Simulation summary

| Crystal | Space group | System | experimental value | Theory | Relative weight of the Wigner coherence term in κ_lat at room temperature (BTE with an ML interatomic potential) [%] | Four-phonon scattering fraction for heat-carrying phonons at room temperature (BTE, MLIP) [%] | MLIP-BTE mean free path Λ50 at 50% thermal conductivity accumulation at room temperature [nm] | κ_lat (a axis, 300 K, MLIP-BTE) [W/(m·K)] | Lattice thermal conductivity κb at room temperature from BTE calculations with an ML potential [W/(m·K)] | κL along c at room temperature (MLIP-BTE) [W/(m·K)] |
|---|---|---|---|---|---|---|---|---|---|---|
| LiSiAsO5 | P321 | temperature: 300 | - | Boltzmann equation in PET-MAD, on a structure that the potential relaxed and DFT didn't | 3.23 | 6.3 | 76.6 | 14.20 | 14.20 | 11.72 |
| silver iron oxide | R-3m | temperature: 300 | - | Boltzmann equation in PET-OMat, on a structure that the potential relaxed and DFT didn't | 0.74 | 16.0 | 44.3 | 16.06 | 16.06 | 25.07 |
| ordered In1.875Al0.125O3 | Ccce | temperature: 300 | - | Boltzmann equation in PET-MAD, on a structure that the potential relaxed and DFT didn't | 16.58 | 7.1 | 93.0 | 4.45 | 4.83 | 5.01 |
| CdCoCr4O8 | F-43m | temperature: 300 | - | Boltzmann equation in PET-OMat, on a structure that the potential relaxed and DFT didn't | 3.00 | 3.0 | 71.5 | 16.24 | 16.24 | 16.24 |
| Zn4BiSb7 | P2_1 | temperature: 300 | - | Boltzmann equation in PET-MAD, on a structure that the potential relaxed and DFT didn't | 1.51 | 8.9 | 157.7 | 4.78 | 3.51 | 4.75 |
| Ca2HfO4 | Pbam | temperature: 300 | - | Boltzmann equation in PET-MAD, on a structure that the potential relaxed and DFT didn't | 5.61 | 6.3 | 18.9 | 6.01 | 4.65 | 12.76 |
| AuAlO2 | P6_3/mmc | temperature: 300 | - | Boltzmann equation in PET-MAD, on a structure that the potential relaxed and DFT didn't | 0.42 | 10.3 | 73.1 | 43.58 | 43.58 | 41.88 |
| PbY4Si3O13 | P6_3 | temperature: 300 | - | Boltzmann equation in PET-MAD, on a structure that the potential relaxed and DFT didn't | 53.57 | 8.3 | 2.6 | 1.04 | 1.04 | 1.51 |
| Mg3NiO4 | Pm-3m | temperature: 300 | - | Boltzmann equation in PET-OMat, on a structure that the potential relaxed and DFT didn't | 2.22 | 7.2 | 98.1 | 26.98 | 26.98 | 26.98 |
| CaV2O6 | C2/m | temperature: 300 | - | Boltzmann equation in PET-MAD, on a structure that the potential relaxed and DFT didn't | 14.30 | 22.5 | 3.0 | 1.63 | 5.13 | 2.55 |
| Ba2GaPaO6 | Fm-3m | temperature: 300 | - | Boltzmann equation in PET-MAD, on a structure that the potential relaxed and DFT didn't | 7.89 | 12.4 | 6.6 | 5.36 | 5.36 | 5.36 |
| CsSr2I5 | Cmcm | temperature: 300 | - | Boltzmann equation in PET-MAD, on a structure that the potential relaxed and DFT didn't | 22.40 | 17.8 | 5.3 | 0.59 | 0.16 | 0.36 |
| NaAgCu2O4 | C2/m | temperature: 300 | - | Boltzmann equation in PET-MAD, on a structure that the potential relaxed and DFT didn't | 2.79 | 13.9 | 14.3 | 2.64 | 26.49 | 3.13 |
| Lu2Br5Cl | Pnc2 | temperature: 300 | - | Boltzmann equation in PET-MAD, on a structure that the potential relaxed and DFT didn't | 12.22 | 16.4 | 19.5 | 0.56 | 0.79 | 0.99 |
| lithium nickel dioxide | C2/m | temperature: 300 | - | Boltzmann equation in PET-OMat, on a structure that the potential relaxed and DFT didn't | 3.22 | 13.8 | 8.5 | 9.79 | 16.12 | 4.81 |
| yttrium sulfofluoride | Pnma | temperature: 300 | - | Boltzmann equation in PET-MAD, on a structure that the potential relaxed and DFT didn't | 7.62 | 4.1 | 17.7 | 3.63 | 4.96 | 2.34 |
| Sn19Ge4 | I-43m | temperature: 300 | - | Boltzmann equation in PET-MAD, on a structure that the potential relaxed and DFT didn't | 2.72 | 17.1 | 212.2 | 4.69 | 4.69 | 4.69 |
| Cu2O | Pn-3m | temperature: 300 | thermal conductivity 5.58 W/(m K) (cuprite, 299 K), thermal conductivity 5.6 W/(m K) (single crystal, 300 K) | Boltzmann equation in PET-MAD, on a structure that the potential relaxed and DFT didn't | 5.94 | 33.3 | 6.2 | 4.17 | 4.17 | 4.17 |
| CsBa2Dy2Cd2As2O4F | I4/mmm | temperature: 300 | - | Boltzmann equation in PET-OMat, on a structure that the potential relaxed and DFT didn't | 7.00 | 7.0 | 24.7 | 3.23 | 3.23 | 1.17 |
| CuCdPt2O6 | Cmmm | temperature: 300 | - | Boltzmann equation in PET-MAD, on a structure that the potential relaxed and DFT didn't | 0.62 | 9.4 | 99.4 | 25.87 | 17.16 | 43.34 |
| ordered Sn0.5Ge0.5Se2 | P4_122 | temperature: 300 | - | Boltzmann equation in PET-MAD, on a structure that the potential relaxed and DFT didn't | 13.00 | 4.0 | 47.8 | 2.07 | 2.07 | 2.25 |
| RbAgIn2Se4 | R-3m | temperature: 300 | - | Boltzmann equation in PET-MAD, on a structure that the potential relaxed and DFT didn't | 33.30 | 16.4 | 2.7 | 0.97 | 0.97 | 0.56 |
| AlOF | Pnma | temperature: 300 | - | Boltzmann equation in PET-MAD, on a structure that the potential relaxed and DFT didn't | 13.92 | 10.9 | 15.1 | 6.84 | 5.00 | 6.89 |
| Ba3Al6Ge2O16 | P1 | temperature: 300 | - | Boltzmann equation in PET-MAD, on a structure that the potential relaxed and DFT didn't | 40.32 | 12.6 | 3.1 | 1.37 | 1.23 | 2.02 |